Calculated properties

MS1 predicts that ordered YIn0.5Al0.5 (Amm2, no. 38) has a volume per atom of 27 Å³ per atom.
DFT (PBEsol) predicts that ordered Mg0.25Hg0.125Zn0.625S (P3m1, no. 156) has a volume per atom of 21 Å³ per atom.
PET-OMat-S (machine-learned potential) predicts that CdInSbTe (R3m, no. 160) has a volume per atom of 37 Å³ per atom.
DFT (PBEsol) gives Sr2SnO2SeS (Cm) a volume per atom of 20 Å³ per atom.
DFT-LDA predicts that BaO (P63/mmc, no. 194) (initially wurtzite) has a volume per atom of 24 Å³ per atom.
PET-OMAD-S+D3(BJ) (machine-learned potential) gives S (C2221, no. 20) a volume per atom of 21 Å³ per atom. Experiment gives S (Fddd) a volume of 25.76 Å³/atom (298 K, diffraction).
DFT-LDA gives Ag2Al2SSe3 (C2) a volume per atom of 23 Å³ per atom.
TM predicts that TaWB (Cmcm, no. 63) has a volume per atom of 13 Å³ per atom.